Computed values

| Formula | Symmetry | Case | experimental value | Method | Remark | Result |
|---|---|---|---|---|---|---|
| monoclinic ScNbO4 | C2/c | - | - | PBEsol | - | mean distance from the Sc site to its 8 nearest neighbours 2.222 Å |
| CsRb2InCl4 | P2/m | - | - | r²SCAN | - | mean distance from Cl to its 6 nearest neighbours 3.332 Å |
| cubic MgAl3 | Pm-3m | at the lattice parameters of MgGa3 | - | mBEEF | doubtful | mean Fermi velocity 12.96 10⁵ m/s |
| InAsS | P21/m | +1.6% uniaxial strain along [100] | - | BEEF-vdW | - | lowest optical phonon at the zone centre (negative if imaginary) 45.91 cm⁻¹ |
| trigonal FrKAg2Te2 | P-3m1 | - | - | r2SCAN+SOC | - | energy of formation -0.75 eV/atom |
| orthorhombic Cs2H2FCl3 | Fmm2 | -1.2% strain applied along the [100] axis | - | M06-SX | - | calculated band gap 6.20 eV |
| monoclinic ordered Ga2Se2.5S0.5 | Cm | - | - | r2SCAN+D3(BJ) | - | density 5.156 g/cm³; mean distance to the nearest neighbour 2.391 Å; lattice constant a 19.34 Å; lattice constant b 3.799 Å; lattice constant c 6.187 Å; β of the conventional cell 90.16 ° |
| trigonal CaMg2Sb2 | P-3m1 | - | volume = 28.51 Å³/atom (diffraction) | PBEsol | - | volume 27.8 Å³/atom |
| OsTlOCl4 | C2/m | +2% biaxial strain in the (100) plane | - | PBEsol | - | density of states within about 0.2 eV of the Fermi level 0.526 states/eV per atom |
| trigonal MgTe | P-3m1 | - | MgTe (wurtzite, P63mc): density = 3.85 g/cm³ | r2SCAN+D3(BJ) | - | density 3.850 g/cm³; mean distance to the nearest neighbour 2.777 Å; lattice constant a 4.641 Å; lattice constant c 7.023 Å; mean distance from the Mg site to its 7 nearest neighbours 3.078 Å |
| YNaSTe | R3m | on the lattice of YInSTe | - | M06 | - | calculated band gap 2.91 eV |
| orthorhombic BeHgCdTe3 | Imm2 | - | - | PBEsol | - | volume 29.8 Å³/atom |
| monoclinic CaMg3Se4 | Cm | - | - | evGW0@PBEsol | - | calculated smallest direct gap 4.080 eV |
| hexagonal ordered NaZnP0.5As0.5 | P-6m2 | - | - | PBEsol | - | energy of formation -0.38 eV/atom |
| ZnSe | P3m1 | - | ZnSe (zinc blende, F-43m): highest zone-centre phonon = 205 cm⁻¹ (powder, 300 K, Raman scattering) | PBEsol | without LO-TO splitting | top optical phonon 244 cm-1 |
| tetragonal In2MnSnS4 | I-42m | - | - | r²SCAN | - | calculated band gap 0.38 eV |
| tetragonal ordered Cd0.5Hg0.5S | P-4m2 | (4,4) superlattice | - | HISS | - | calculated band gap 1.40 eV |
| hexagonal BaZnOS | P63mc | - | BaZnOS (Cmcm): optical gap = 3.9 eV (give or take 0.3, at an unstated temperature, by diffuse-reflectance spectroscopy) | mTASK | - | calculated band gap 4.13 eV |
| tetragonal Ru2PtPd | P4/mmm | - | - | HSE06 | - | density of states within about 0.2 eV of the Fermi level 1.096 states/eV per atom; mean Fermi velocity 4.700 10⁵ m/s; shear modulus (Hill average) 134.9 GPa; Young's modulus (Hill average) 350.6 GPa; elastic constant C11 460.2 GPa; elastic constant C12 188.5 GPa |
| GeSbAs2 | Cm | - | - | PBEsol | - | lowest optical phonon at the zone centre (negative if imaginary) 83.97 cm⁻¹ |
| rhombohedral Fe2Mn2Al | R-3m | - | - | r2SCAN+rVV10 | - | density of states within about 0.2 eV of the Fermi level 0.538 states/eV per atom; spin polarisation near the Fermi level -26.68 %; largest spin moment on one atom 3.435 μB |
| rhombohedral ordered ZrSi1.5Ge0.5C2 | R3m | at 6 gigapascals | - | HSE06 | - | calculated band gap 0.00 eV |
| tetragonal BeCu2Br4 | I-42m | - | - | PBEsol | - | hole mass (harmonic mean over directions) 1.039 m_e; shear modulus (Hill average) 13.49 GPa; Young's modulus (Hill average) 35.12 GPa; elastic constant C11 40.06 GPa; elastic constant C12 18.82 GPa; elastic constant C13 26.86 GPa |
| monoclinic ordered Si0.5Ge0.125Sn0.375 | P2 | - | - | PET-MAD-S 1.6 (machine-learned potential) | - | bulk modulus 62 GPa |